Calculations on copper dialuminide [I4/mmm] with LDA yield a mean atomic volume of 14 A^3/atom. As measured, CuAl2 (I4/mcm) has a volume of 14.96 Å³/atom (diffraction).